DFT results

According to r²SCAN+rVV10, Ag2AsS4Te (P1, no. 1) has a shortest As–S bond length of 2.23 angstrom, a shortest Te–S bond length of 2.33 angstrom and a shortest Ag–S bond length of 2.48 angstrom.
At the r²SCAN+rVV10 level, C12H20O4 (P21) shows a formation energy relative to the convex hull of 148 meV atom⁻¹, a cohesive energy of 4.50 eV/atom and a crystal density of 1.41 g/cm³.
According to r²SCAN, In5PtZr (P4/mmm, no. 123) has a resistivity–mean free path product along the worst axis of 25.5 ×10⁻¹⁶ Ω m².
According to r²SCAN, CoGeMnRh (F-43m, no. 216) has an elastic constant C11 of 266 GPa, an elastic constant C12 of 164 GPa and an elastic constant C44 of 110 GPa.
According to r²SCAN, CaY4Au5 (P4/mmm) has a reflectivity (450 nm) of 28 %, a reflectivity (550 nm) of 41 %, a reflectivity (633 nm) of 58 % and a reflectivity (650 nm) of 61 %.
According to r²SCAN, GaNb2Rh9 (P4/mmm, no. 123) has a volume of 14.2 Å³ per atom.
According to r²SCAN+SOC, Ag2SiTe3 (Cmc21) has a valence-band spin splitting of 30 meV, a k-linear spin-splitting coefficient of the valence band of 0.64 eV Å, a SOC-induced conduction-band spin splitting of 5 meV and a CB spin-splitting coefficient α of 0.35 eV Å.
According to r²SCAN, Al2GeO5 (Cmcm, no. 63) has a band gap pressure coefficient of 43.7 meV/GPa, a calculated band gap volume deformation potential of -9.47 eV, a calculated hydrostatic deformation potential of the lowest direct gap (dE/d ln V) of -9.47 eV and a hydrostatic bulk modulus of 217 GPa.
At the r²SCAN level, AuGa3La (I4mm, no. 107) shows a DOS at the Fermi level (SOC included) of 0.26 per eV per atom.
At the r²SCAN level, In5Sc4Zn2 (P2/m, no. 10) shows a d(log moment)/d(log volume) of -6.84 and a hydrostatic bulk modulus of 70.1 GPa.
At the r²SCAN level, Ba3O9Rh2Sr (P-3m1, no. 164) shows a Bader volume averaged over Ba sites of 22.8 Å³, a Bader volume averaged over Sr sites of 14.4 Å³, a Bader volume averaged over Rh sites of 10.1 Å³ and a Bader volume averaged over O sites of 12.9 Å³.
At the r²SCAN level, AuLa3Ni8 (R3m, no. 160) shows a La 5d orbital occupancy per atom of 2.6, an occupied La 5d band center relative to the Fermi level of -2.86 eV, a La 4f orbital occupancy per atom of 0.3, an occupied La 4f band center relative to the Fermi level of -1.85 eV, a Ni 3d orbital occupancy per atom of 8.9 and an occupied Ni 3d band center relative to the Fermi level of -1.70 eV.
According to r²SCAN, Al3Ca2Zn (Cm, no. 8) has a Zn 3d orbital occupancy per atom of 10, an occupied Zn 3d band center relative to the Fermi level of -7.33 eV, an Al 3p orbital occupancy per atom of 2.9 and an occupied Al 3p band center relative to the Fermi level of -2.32 eV.
At the r²SCAN level, Fe7Ga2La3 (R-3m, no. 166) shows an elastic constant C11 of 134 GPa, an elastic constant C12 of 52.3 GPa, an elastic constant C13 of 54.8 GPa, an elastic constant C33 of 160 GPa, an elastic constant C44 of 38.1 GPa and an elastic constant C14 of 12.9 GPa.
At the r²SCAN level, Cu2FeSnS4 (I-42m) shows a formation energy relative to the convex hull of 21 meV atom⁻¹, a cohesive energy of 3.92 eV/atom, a crystal density of 4.53 g/cm³ and a heat of formation with spin-orbit effects included of -0.474 eV/atom. In experiments on it, the density is 4.44 g/cm³ (tetragonal (stannite), calculated from lattice parameters, X-ray) and the formation enthalpy is -417.3 kJ/mol (298.15 K, calorimetry of reaction from binary sulfides).
According to r²SCAN+rVV10, Zr2Te (C2/m) has a density of states at the Fermi energy of 0.56 per eV per atom.